Simulation summary

According to PET-OMat-S (machine-learned potential), Sn$_3$PdAu$_3$ (No. 148) has an average volume per atom of 23 A^3/atom.

According to MACE-MPA-0 (machine-learned potential), RuCoLaBaO$_6$ (No. 82) has an average volume per atom of 13 A^3/atom.

According to GGA-PBEsol, Re$_2$WV$_2$ (No. 166) has an average volume per atom of 14 A^3/atom.

At the HSE level, AgMn$_2$Hf$_3$ (No. 123) shows an average volume per atom of 17 A^3/atom.

At the HSE12 level, Mg3Pd4Ga2 (P-3m1) (+1.2% biaxial strain in the (0001) plane) shows an average volume per atom of 16 A^3/atom.

At the MACE-MPA-0 (machine-learned potential) level, FeRh4AgGa2 (P4/mmm) shows an average volume per atom of 14 A^3/atom.

At the MACE-MPA-0 (machine-learned potential) level, Ca3RuO6 (C2/m) shows an average volume per atom of 13 A^3/atom.

According to GGA-PBEsol, Al$_3$Ag$_4$La (No. 166) has an average volume per atom of 19 A^3/atom.

According to r²SCAN, Er$_2$NO (No. 166) (remark: not the ground state) has an average volume per atom of 14 A^3/atom.

According to SevenNet-0 (machine-learned potential), Y3CoAl3Si2 (P-62m) has an average volume per atom of 19 A^3/atom.

According to HSE, zinc metasilicate (No. 167) has an average volume per atom of 8 A^3/atom. When ZnSiO3 (C2/c) is measured, the volume is 11.05 Å³/atom (diffraction).

At the GGA-PBEsol level, Pt5AgSi (P4/mmm) shows an average volume per atom of 15 A^3/atom.

According to HSE, scandia (No. 61) (+2.4% (100) biaxial strain) has an average volume per atom of 12 A^3/atom. In the lab, unstrained Sc2O3 (Ia-3) shows a volume of 11.80 Å³/atom (diffraction).

According to WC, ZrNbSi$_2$Bi$_2$ (No. 99) has an average volume per atom of 20 A^3/atom.

At the BLYP level, RuCrMo$_2$N$_4$ (No. 164) shows an average volume per atom of 10 A^3/atom.

At the HISS level, AlAsSSe3 (P1) (-0.8% uniaxial strain along [010]) shows an average volume per atom of 27 A^3/atom.

At the MS-PBEl level, AlB2-type zirconium diboride (uniaxially strained by -2% along [0001]) shows an average volume per atom of 10 A^3/atom. When unstrained ZrB2 (P6/mmm) is measured, the volume is 10.18 Å³/atom (diffraction).

According to r²SCAN, W$_5$Nb$_2$ (No. 166) has an average volume per atom of 16 A^3/atom.

At the PET-OMAD-S (machine-learned potential) level, Sc$_4$AsSe$_4$ (No. 12) shows an average volume per atom of 22 A^3/atom.

At the MACE-MPA-0 (machine-learned potential) level, W2Ru2Cu3Ni (Cmmm) shows an average volume per atom of 13 A^3/atom.

At the GGA-PBEsol level, InAu$_4$ (No. 74) shows an average volume per atom of 18 A^3/atom.

At the SCAN+rVV10 level, Cr$_3$Ta$_2$C$_2$N$_3$ (No. 156) (-2.25% (0001) biaxial strain) shows an average volume per atom of 9 A^3/atom.

At the HSE level, AuLaO$_2$ (No. 58) shows an average volume per atom of 17 A^3/atom.

According to BEEF-vdW, IrTi4Al5 (P4/mmm) has an average volume per atom of 16 A^3/atom.